With DFT-r2SCAN, we obtain for Rh₃Ti [#221] an E_form of -0.68 eV/atom.
Calculations on RaS₂ [#15] ((001)-plane biaxial strain: +0.8%) with DFT-PBEsol (remark: without LO-TO splitting) yield an ω_max(Γ) of 458 cm-1.
Calculations on hexagonal MoTe₂ (-0.5% strain applied along the [11-20] axis) with DFT-HSE06 yield a calculated minimum direct energy gap of 1.433 eV. As measured, unstrained MoTe2 (P63/mmc) has a smallest direct gap of 1.06 eV (spectroscopic ellipsometry).
With r2SCAN+SOC, we obtain for Ga2Al2P3Sb [Cmm2] a V/N of 22.4 Å³/atom.
Calculations on CdAg2TiS4 [I-4] with r2SCAN+D3(BJ)-ATM yield an E_form of -0.83 eV/atom.
With MACE-MPA-0 (machine-learned potential), we obtain for Ge₂O₇ScY [#5] ((001)-plane biaxial strain: -2.4%) a lowest zone-center optical phonon frequency (negative if imaginary) of 61.53 cm-1.
Calculations on C₄SiTa₂W [#156] ((0001)-plane biaxial strain: -0.8%) with DFT-r2SCAN yield a lattice parameter a of 3.225 Å, a c-axis lattice parameter of 11.30 Å, a volumetric mass density of 10.15 g/cm³, a nearest-neighbor distance averaged over all atoms of 1.973 Å, a shortest C–neighbor distance in the first coordination shell of 1.903 Å and a largest C–ligand distance in the first coordination shell of 2.163 Å.
With PET-OMat-S (machine-learned potential), we obtain for Al₂AsSb [#160] an E_form of -0.28 eV/atom.
Calculations on Al₅AsBi₂Sb₂ [#160] with DFT-r2SCAN yield a calculated Eg of 0.33 eV.
Calculations on NbTa₁₀V [#12] with DFT-HSE06 yield a V/N of 17.7 Å³/atom.
With rVV10, we obtain for ReS₂Se₂W [#8] a V/N of 19.9 Å³/atom.
With DFT-HSE06, we obtain for Ge₃O₂Se₄ [#1] ((010)-plane biaxial strain: -2.4%) a calculated Eg of 2.27 eV.
Calculations on MoO₆Pb₃ [#148] (using the Ca₃MoO₆ cell parameters) with r2SCAN+rVV10 yield a calculated Eg of 1.26 eV.
Calculations on BiCuLi₂ [#216] with TASK yield a calculated Eg of 0.30 eV.
Calculations on D022 VPd3 [I4/mmm] (-2% biaxial strain in the (001) plane) with DFT-r2SCAN yield a total magnetic moment per atom of 0.27 Bohr magnetons per atom.
Calculations on CdMg₂S₆Zn₃ [#156] with DFT-r2SCAN yield a volumetric mass density of 4.380 g/cm³, a nearest-neighbor distance averaged over all atoms of 2.571 Å, a lattice parameter a of 3.659 Å, a c-axis lattice parameter of 17.96 Å and a mean distance between the sulfur site and the 6 closest atoms of 2.590 Å.
Calculations on Cd2Hg2ZnS5 [Imm2] with PET-OMat-S (machine-learned potential) yield a lowest zone-center optical phonon frequency (negative if imaginary) of 23.23 cm-1, a directionally averaged lattice thermal conductivity κL at 300 K of 1.610 W m⁻¹ K⁻¹ and a κl,avg (300 K, no isotope scattering) of 1.630 W m⁻¹ K⁻¹.
With evGW0@r2SCAN, we obtain for Ba₂Ca₂GeSe₈Si [#6] (using the Ba₂Ca₂SiGeS₈ cell parameters) a calculated minimum direct energy gap of 3.249 eV.
With HSE06+BSE, we obtain for HfN₂OZr [#107] (under 9 GPa) a lowest direct exciton binding energy of 0.336 eV, an excitation energy of the lowest-lying bright excitonic state of 2.940 eV and a refractive index at λ = 589 nm from the Bethe–Salpeter equation of 2.490.
With WC, we obtain for AgNiP [#216] a calculated Eg of 0.00 eV.
With DFT-r2SCAN, we obtain for Cu₂MgSiTe₄ [#121] a lowest zone-center optical phonon frequency (negative if imaginary) of 52.76 cm-1.
Calculations on perovskite LaLuO₃ ((001)-plane biaxial strain: +1%) with DFT-HSE06 yield a calculated Eg of 6.35 eV. Measurements on LaLuO3 (Pnma) find an optical gap of 5.6 eV (at an unstated temperature, on a single crystal).
Calculations on Al₂Bi₃In₃P₂ [#160] with DFT-PBEsol yield a lowest zone-center optical phonon frequency (negative if imaginary) of 18.11 cm-1.
Calculations on AgNi₂V [#123] with r2SCAN+rVV10 yield an electronic density of states near the Fermi level (within about 0.2 eV) of 0.909 states/eV per atom and a ⟨vF⟩ of 3.007 10⁵ m/s.